{"formula": "Sb2Te3", "sg": "No. 166", "xc": "MACE-MPA-0+D3(BJ) (machine-learned potential)", "mean atomic volume [Å3/atom]": 32, "observed": "volume = 31.97 Å³/atom (302 K, diffraction)"}
{"formula": "Cd2Hg3Se3Te3Zn", "sg": "No. 8", "xc": "r2SCAN", "formation energy per atom [eV/atom]": -0.4}
{"formula": "ordered Hf0.5Zr0.5SSe", "sg": "No. 156", "case": "substitutional In on the Hf site (InHf), +2.4% equibiaxial strain parallel to (0001), In doping level 25%", "xc": "PBE+D3(BJ)", "remark": "doubtful", "total magnetization of the cell [μB]": 0.311, "highest spin moment of any atom [μB]": 0.051}
{"formula": "CuSe(10-10) surface", "sg": "No. 194", "case": "6.7 Å thick film", "xc": "PBEsol", "γ_surf [J/m²]": 0.7}
{"formula": "GeO4Ti(010) surface", "sg": "No. 65", "case": "16.3 Å thick film", "xc": "PBE", "E_vac − E_VBM [eV]": 7.6}
{"formula": "ordered CdS0.5Se0.5", "sg": "No. 123", "xc": "RPBE", "remark": "doubtful", "density of states within about 0.2 eV of the Fermi energy [states/eV per atom]": 0.061}
{"formula": "B2 AlNi", "sg": "Pm-3m", "case": "Zn substituting for Al, 1 in 16", "xc": "r2SCAN", "density of states within about 0.4 eV of the Fermi energy [states/eV per atom]": 0.443}
{"formula": "MoN2Ta", "sg": "No. 174", "xc": "PBEsol", "calculated E_gap [eV]": 0.0}
{"formula": "NiSn3O4", "case": "sheet", "xc": "HSE06", "calculated E_gap [eV]": 2.5}
{"formula": "Al4SiO8", "sg": "C2/m", "case": "neutral O vacancy (next to 3 Al), 26-atom cell, from the pure elements", "xc": "PBE+D3(BJ)", "remark": "doubtful: it includes the strain energy of another functional's geometry", "formation enthalpy [eV]": 6.2}
{"formula": "ordered Si0.5Ge0.5(11-20) surface", "sg": "No. 166", "case": "3.9 Å thick hydrogen-passivated film", "xc": "PBEsol", "surface energy referenced to the bulk and molecular H2 [J/m²]": 0.245}
{"formula": "ordered In0.4Ga0.2Al0.4P", "sg": "No. 160", "xc": "r2SCAN+rVV10", "remark": "doubtful", "average electron effective mass [mₑ]": 0.16}
{"formula": "NiPt", "sg": "No. 166", "case": "substitutional Fe on the Pt site (FePt), substituted fraction x = 1/16", "xc": "LDA", "density of states within about 0.4 eV of the Fermi energy [states/eV per atom]": 1.392, "spin polarization around the Fermi energy [%]": -40.77, "total magnetization of the cell [μB]": 16.74, "highest spin moment of any atom [μB]": 2.615}
{"formula": "ordered Na0.5Li0.5Ta0.5Nb0.5O3", "sg": "No. 146", "xc": "PBEsol", "elastic Debye temperature θ_D [K]": 379.0}
{"formula": "Ni3Cl5Br", "sg": "Cm", "xc": "rev-vdW-DF2", "remark": "doubtful", "average electron effective mass [mₑ]": 1.17}
{"formula": "NiSiV(110) surface", "sg": "No. 216", "case": "9.6 Å thick film", "xc": "optB86b-vdW", "remark": "doubtful: it includes the strain energy of another functional's geometry", "γ_surf [J/m²]": 2.2}
{"formula": "Al4CuNi3", "sg": "No. 65", "xc": "LDA", "mean atomic volume [Å3/atom]": 12}
{"formula": "WZ AsGa(11-20) surface", "case": "12.0 Å thick film", "xc": "PBEsol", "E_vac − E_VBM [eV]": 5.1, "observed": "AsGa (phase not stated): ionisation energy = 5.47 eV (photothreshold)"}
{"formula": "ordered W0.5Mo0.5Se2", "sg": "No. 59", "case": "freestanding sheet, 1-layer slab", "xc": "r2SCAN+rVV10", "electron affinity χ [eV]": 3.8}
{"formula": "S3SeSnZr", "sg": "No. 156", "case": "neutral Se monovacancy (VSe), supercell of 24 atoms", "xc": "optB88-vdW", "calculated max. energy gap near E_F [eV]": 0.254, "calculated energy of the lowest unoccupied state relative to the highest occupied state [eV]": 0.254}
{"formula": "GaBAsSb", "sg": "R3m", "case": "(11-20) surface, 3.8 Å film", "xc": "LDA", "E_vac − E_VBM [eV]": 5.4}
{"formula": "Co3NiSi8", "sg": "Cmmm", "case": "neutral Si vacancy (next to 2 Co and 2 Ni), 24-atom cell, from the pure elements", "xc": "PBE", "remark": "doubtful: it includes the strain energy of another functional's geometry", "formation enthalpy [eV]": 2.2}
{"formula": "CoF4Li(010) surface", "sg": "No. 14", "case": "7.2 Å thick film", "xc": "PBE", "remark": "not the ground state; doubtful", "γ_surf [J/m²]": 0.3}
{"formula": "Sn2Si", "sg": "Imma", "case": "Al substituting for Sn (next to 4 Sn), 1 in 20", "xc": "PBEsol", "density of states within about 0.4 eV of the Fermi energy [states/eV per atom]": 0.161}
{"formula": "Ni2PdPtSi4", "sg": "No. 6", "case": "neutral Ni antisite on the Pd site (NiPd), 32-atom cell, μ_i = μ_i(pure element)", "xc": "PET-OMat-S (machine-learned potential)", "formation enthalpy [eV]": 0.0}
{"formula": "FePd(11-20) surface", "sg": "No. 187", "case": "8.2 Å thick film", "xc": "PBE", "electron work function [eV]": 4.4}
{"formula": "ordered NbAs0.25P0.75", "sg": "No. 9", "case": "substitutional Se on the P site (SeP) (site 2 of 3), substituted fraction x = 1/12", "xc": "r2SCAN", "remark": "doubtful: it includes the strain energy of another functional's geometry", "substitution energy [eV]": 0.4}
{"formula": "AsGa4In2P2Sb3", "sg": "No. 1", "xc": "HSE06@PBE", "calculated E_gap [eV]": 0.7}
{"formula": "Heusler Co2FeGe", "case": "neutral Co antisite on the Ge site (CoGe), supercell of 32 atoms", "xc": "PBEsol", "average outward displacement of the defect's nearest neighbors [Å]": 0.038, "maximum displacement of a host atom from its unrelaxed position [Å]": 0.090}
{"formula": "HgZnO2", "sg": "P3m1", "xc": "PBE", "unit cell dimension a [Å]": 3.404, "length of lattice vector c [Å]": 5.954}
{"formula": "MoSSe", "case": "sheet", "xc": "HSE06@PBE", "calculated E_gap [eV]": 2.2}
{"formula": "beta-Ga2O3(100) surface", "case": "12.1 Å thick film", "xc": "PBE", "avg. NN distance r_NN [Å]": 1.888, "height difference between the highest and lowest nuclei in the film [Å]": 10.22, "shortest interatomic distance [Å]": 1.851}